DFT results

We ran r²SCAN on Sm₁₁Y₅O₂₄ (P1) and found that its shear modulus μ is 60 GPa and its Young's modulus is 158 GPa.

We ran the study of adsorption in HSE06 (starting from r2SCAN's structures) on the (110) surface of ordered Hf₀.₅Zr₀.₅Ru (Fm3̄m) and found that its hydrogen adsorption energy calculated with the HSE06 hybrid functional is -1.262 eV.

When Er₃OS₂F₃ (Cc) is calculated with r²SCAN (remark: 4f moments left out), the net magnetization is 0.0 Bohr magnetons per atom.

When Sb₂Se₃ (antimony(III) selenide) (Pnma) is calculated with HSE06+D3, the atomic volume is 26 Å³/atom. Experiment gives it a volume of 27.09 Å³/atom (diffraction).

When Sr₂Mg₁₇ (R3̄m) is calculated with r2SCAN+rVV10, the net magnetization is 0.0 Bohr magnetons per atom.

We ran r2SCAN+U on double perovskite tricalcium tungstate and found that its atomic volume is 13 Å³/atom. As measured, Ca3WO6 (P21/c) has a volume of 12.91 Å³/atom (diffraction).

When LuAg₁₆In₇B₈S₃₂ (I4̄) is calculated with HSE06, the heat of formation is -0.5 eV/atom.

When the (110) surface of tausonite (strontium titanium oxide) is calculated with r2SCAN+rVV10, the semi-local DFT ionization potential (IP) is 6.44 eV and the electron affinity χ from a semilocal functional is 4.17 eV. Experimentally, SrTiO3 (Pm-3m) has an electron affinity of 3.9 eV. Experimentally, SrTiO3 (cubic perovskite, Pm-3m) has an ionisation energy of 7.5 eV ((001) face, photoelectron spectroscopy).

We ran r²SCAN on Sc4AsSe2 (Cmcm) and found that its net magnetization is 0.0 Bohr magnetons per atom.

When Cu₃In₂GaSe₆ (C2) is calculated with HSE06, the calculated band-gap energy is 1.0 eV.

When Pd6Pt3Cu (P21/m) is calculated with r²SCAN, the shear modulus μ is 57 GPa and the Young's modulus is 156 GPa.

When BiMg₂FeO₆ (R3) is calculated with r2SCAN+rVV10, the heat of formation is -2.0 eV/atom.

We ran r2SCAN, against HSE06's band edges on an Ir-on-Ge substitution in ordered Ge₀.₁₈₇₅Si₀.₈₁₂₅ (P1) and found that its position of the defect's donor level below E_CBM is 0.51 eV, its energy of the defect's acceptor level (E_VBM = 0) is 0.92 eV and its min(ET − EV, EC − ET) for the deepest defect level is 0.51 eV.

We ran r2SCAN+rVV10 on pilsenite (Bi₄Te₃) (R3̄m) and found that its ρ is 8.32 g cm⁻³, its formation energy ΔEcp relative to the most competing phases is -8 meV atom⁻¹, its cohesive energy per atom is 2.71 eV/atom and its DOS at the Fermi level is 0.02 per eV per atom. In experiments on Bi4Te3 (R-3m), the density is 8.45 g/cm³ (pilsenite).

We ran HSE06 on Dy2CuGe4O12 (P-1) (remark: 4f levels left out) and found that its calculated minimum vertical gap between the valence and conduction bands is 4.60 eV and its calculated SOC-corrected band gap is 4.28 eV.

We ran r2SCAN+rVV10 on SrMnSbF (P4/nmm) and found that its atomic volume is 22 Å³/atom.